Computed values

[HSE06] c-Zr₃N₄ (I4̄3d, No. 220): theoretical band gap = 1.56 eV; vs expt.: band gap = 1.6 eV (cubic (c-Zr3N4))
[r²SCAN] BiV47N24 (Cm): density = 6.45 g/cm³, energy above competing phases = 82 meV/atom, cohesive energy = 5.68 eV/atom, states at Fermi level = 0.53 per eV per atom
[r²SCAN] rhombohedral LaB₂C (R3̄m, No. 166): shear modulus = 103 GPa, Young's modulus = 249 GPa
[r2SCAN+D4] BiAsS3 (Pnma): density = 5.27 g/cm³, energy above competing phases = 51 meV/atom
[DD-r2SCANH with spin-orbit coupling] orthorhombic CuAlTeS (I2₁2₁2₁, No. 24): excess of the least direct gap over the band gap by DD-r2SCANH = 0.00 eV
[r²SCAN] rhombohedral Fe₈Al (R3̄, No. 148), (21̄1̄3) facet, slab: large: adsorption energy of H by r2SCAN = -0.84 eV, adsorption energy of N by r2SCAN = -1.30 eV, adsorption energy of H less that of N by r2SCAN = 0.461 eV
[r2SCAN with spin-orbit coupling] hexagonal KZnSb (P6₃/mmc, No. 194): spin splitting at the valence edge in r2SCAN = 0.000 meV, linear coefficient of the valence edge's spin splitting in r2SCAN = 0.00 eV Å, share of Rashba's pattern in the valence edge's spins in r2SCAN = 0.00 %, spin splitting at the conduction edge in r2SCAN = 0.000 meV, linear coefficient of the conduction edge's spin splitting in r2SCAN = 0.00 eV Å
[r2SCAN+rVV10] monoclinic SbTe₅ (P2/m, No. 10): net magnetic moment = 0.00 μB/atom
[r²SCAN] MgO: formation energy = -2.96 eV/atom; vs expt.: formation enthalpy = -601.7 kJ/mol (298 K, Kubaschewski thermochemical tables)
[r²SCAN] tetragonal Zr₂Ru₅SiB₂ (P4/mbm, No. 127), (210) facet: surface energy = 2.85 J/m2
[r²SCAN] tetragonal ScNi₄As₂ (P4₂/mnm, No. 136), hydrogen at an interstitial site: binding energy of one added H atom = -0.12 eV, volume that one added H atom takes up = 4.0 Å³, change of the cell's net moment with one H atom added = 0.00 μB
[r2SCAN+rVV10] monoclinic CsSb₂O₄(PO₄) (C2/m, No. 12), neutral antimony vacancy, under antimony-rich conditions: formation energy = 10.32 eV
[r2SCAN+rVV10] cubic perovskite CaHfO₃: net magnetic moment = 0.00 μB/atom
[r²SCAN] Nb3Bi (Pm-3n), (310) surface: surface energy = 1.86 J/m2
[r2SCAN+U] purpurite (MnPO₄): theoretical band gap = 1.03 eV
[the study of doping limits (r2SCAN, against HSE06's band edges)] orthorhombic BaCdO₂ (Pnma, No. 62): p-type doping limit above the valence-band top = 0.41 eV
[r2SCAN+rVV10] Zn2Sn2As3P (C2): density = 5.34 g/cm³, energy above competing phases = 2 meV/atom, cohesive energy = 3.13 eV/atom
[r²SCAN] Ba2AgAl7 (P4mm): theoretical band gap = 0.00 eV
[r²SCAN] Y6MgFe2 (Immm): shear modulus = 22 GPa, Young's modulus = 58 GPa
[r2SCAN+rVV10] trigonal NiV₂S₄ (P3̄m1, No. 164): net magnetic moment = 0.00 μB/atom
[r²SCAN] triclinic HgTeO₃ (P1̄, No. 2), (11̄0) facet: surface energy = 0.29 J/m2
[r²SCAN] AgBiCl4 (C2/c): density = 4.03 g/cm³, energy above competing phases = 3 meV/atom, cohesive energy = 2.70 eV/atom
[r²SCAN] orthorhombic Fe₅Pt₆Al (Cmmm, No. 65), neutral iron vacancy: change of the net moment by a vacancy = -2.71 μB
[r2SCAN+rVV10] orthorhombic Ba₃MgTl (Cmcm, No. 63): density = 4.87 g/cm³, energy above competing phases = 23 meV/atom, cohesive energy = 2.43 eV/atom, states at Fermi level = 0.65 per eV per atom
[r²SCAN] orthorhombic ZnPdP₂O₇ (Imma, No. 74), (001) facet: surface energy = 0.79 J/m2
[r2SCAN+rVV10] rhombohedral K₃Ag₃As₂ (R3̄m, No. 166), (0001) facet: ionization energy = 2.65 eV
[r²SCAN] cubic CaW₅₃ (Pm3̄m, No. 221), NM calculation: formation energy = 0.07 eV/atom
[r²SCAN] rhombohedral MgCdO₂ (R3̄m, No. 166), bromine at an interstitial site (remark: with one O atom pushed out of its site): volume that one added Br atom takes up = 38.8 Å³
[r²SCAN] orthorhombic AgSbSe (Pnma, No. 62), neutral silver vacancy, under silver-rich conditions: formation energy = 0.16 eV
[r2SCAN+rVV10] cubic HfW₂O₈: formation energy = -2.67 eV/atom
[the study of adsorption in HSE06 (starting from r2SCAN's structures)] tetragonal SrAg₂Au₄ (I4/mmm, No. 139), (110) facet: adsorption energy of H by HSE06 = -0.06 eV, adsorption energy of Cl by HSE06 = -1.33 eV, adsorption energy of H less that of Cl by HSE06 = 1.27 eV
[r²SCAN] tetragonal CaPd₂O₄ (I4₁/a, No. 88): formation energy = -1.31 eV/atom